| Compound | Symmetry | System | Functional | Result | observed |
|---|---|---|---|---|---|
| hexagonal ditungsten nitride | #194 | (10-10) biaxial strain, ε = +1.5% | DFT (r2SCAN) | lowest optical phonon frequency at Γ (imaginary shown as negative) 50.42 cm⁻¹ | - |
| Sn4TiS4Se6 | P3m1 | +1.5% biaxial strain in the (0001) plane | rVV10 | lowest optical phonon frequency at Γ (imaginary shown as negative) -75.82 cm⁻¹ | - |
| hexagonal AlIn2P3 | #186 | - | DFT-PBEsol | lowest optical phonon frequency at Γ (imaginary shown as negative) 35.84 cm⁻¹; lattice thermal conductivity at room temperature, averaged over x, y and z 29.73 W/mK; κ_ph(300 K) perpendicular to the c axis 33.54 W/mK; c-axis lattice thermal conductivity at room temperature 22.10 W/mK; Tr(κ_L)/3 at room temperature with zero isotopic mass variance 29.83 W/mK | - |
| tetragonal Cu3Ag5 | #123 | uniaxial [110] strain of +0.75% | DFT-PBEsol | lowest optical phonon frequency at Γ (imaginary shown as negative) 52.81 cm⁻¹ | - |
| TaNO | C2/m | -1.2% biaxial strain in the (100) plane | DFT-PBEsol | lowest optical phonon frequency at Γ (imaginary shown as negative) 70.88 cm⁻¹; mean electronic dielectric constant ε_∞ 7.466; direction-averaged n(0) 2.732 | - |
| monoclinic barium bismuthate | #12 | biaxially strained by +2% in the (001) plane, cell otherwise fixed | SevenNet-l3i5 (machine-learned potential) | lowest optical phonon frequency at Γ (imaginary shown as negative) 31.83 cm⁻¹ | - |
| Pd3Pt3GeSi2 | P-6 | - | DFT-PBEsol | lowest optical phonon frequency at Γ (imaginary shown as negative) 56.74 cm⁻¹; ρ_ph(300 K) in the ab plane 24.36 uOhm cm; phonon resistivity ρ_ph parallel to c at room temperature 20.12 uOhm cm; electron-phonon coupling constant λ 0.257; electron mean free path at room temperature 11.64 nm | - |
| In4AlGaN6 | Pm | +2% uniaxial strain along [100], other dimensions held | DFT (r2SCAN) | lowest optical phonon frequency at Γ (imaginary shown as negative) 80.30 cm⁻¹ | - |
| orthorhombic Pt4Ti4Ge3Si | #25 | - | DFT-PBEsol | lowest optical phonon frequency at Γ (imaginary shown as negative) 80.05 cm⁻¹ | - |
| GaAl2N3 | Imm2 | on the lattice of ScAl2N3 | DFT-PBEsol | lowest optical phonon frequency at Γ (imaginary shown as negative) 208.4 cm⁻¹; mean electronic dielectric constant ε_∞ 5.261; direction-averaged n(0) 2.294 | GaAl2N3 (alloy, P63mc): refractive index = 2.174 (film, in the basal plane, prism coupling at 632.8 nm) |
| tiemannite (mercury selenide) | - | (110) biaxial strain, ε = +1% | Stillinger-Weber (force field) | lowest optical phonon frequency at Γ (imaginary shown as negative) 213.6 cm⁻¹ | - |
| orthorhombic Ga4Pt2ZrHf | #38 | under an applied pressure of 8 GPa | DFT (r2SCAN) | lowest optical phonon frequency at Γ (imaginary shown as negative) 83.91 cm⁻¹ | - |
| Ti6WO12 | R-3 | - | DFT-PBEsol | lowest optical phonon frequency at Γ (imaginary shown as negative) 98.07 cm⁻¹ | - |
| orthorhombic vanadium disilicide | #70 | (100) biaxial strain, ε = -1.5% | vdW-DF2 | lowest optical phonon frequency at Γ (imaginary shown as negative) 184.8 cm⁻¹ | - |
| HfCr2SiC4 | P3m1 | - | SevenNet-l3i5 (machine-learned potential) | lowest optical phonon frequency at Γ (imaginary shown as negative) 51.09 cm⁻¹ | - |
| tetragonal cadmium gallium selenide | #111 | - | hybrid DFT (HSE06) | lowest optical phonon frequency at Γ (imaginary shown as negative) 61.16 cm⁻¹ | - |
| Hf2Se | P63/mmc | - | DFT (r2SCAN) | lowest optical phonon frequency at Γ (imaginary shown as negative) 73.56 cm⁻¹ | - |
| hexagonal AlNaAsH | #186 | uniaxial [11-20] strain of +1% | DFT (r2SCAN) | lowest optical phonon frequency at Γ (imaginary shown as negative) 59.30 cm⁻¹; mean electronic dielectric constant ε_∞ 5.760; direction-averaged n(0) 2.400 | - |
| rhombohedral Ga4CdSb4Se | #160 | - | PET-OMAD-S (machine-learned potential) | lowest optical phonon frequency at Γ (imaginary shown as negative) 27.70 cm⁻¹ | - |
| rhombohedral Zn3CdMgS5 | #160 | uniaxial [1-100] strain of -1% | DFT-PBEsol | lowest optical phonon frequency at Γ (imaginary shown as negative) 34.97 cm⁻¹; mean electronic dielectric constant ε_∞ 5.720; direction-averaged n(0) 2.392 | - |
| hexagonal FeGe | P6/mmm | -3.6% uniaxial strain along [1-100] | hybrid DFT (HSE06) | lowest optical phonon frequency at Γ (imaginary shown as negative) 94.80 cm⁻¹ | - |
| monoclinic Pb2ZrSrO7 | #5 | - | DFT (r2SCAN) | lowest optical phonon frequency at Γ (imaginary shown as negative) 57.81 cm⁻¹ | - |
| tetragonal Pb2C | #119 | - | hybrid DFT (HSE06) | lowest optical phonon frequency at Γ (imaginary shown as negative) -34.16 cm⁻¹ | - |
| tetragonal CdCuAgSiSe4 | #82 | uniaxial [110] strain of +2.4% | DFT-PBEsol | lowest optical phonon frequency at Γ (imaginary shown as negative) 30.93 cm⁻¹ | - |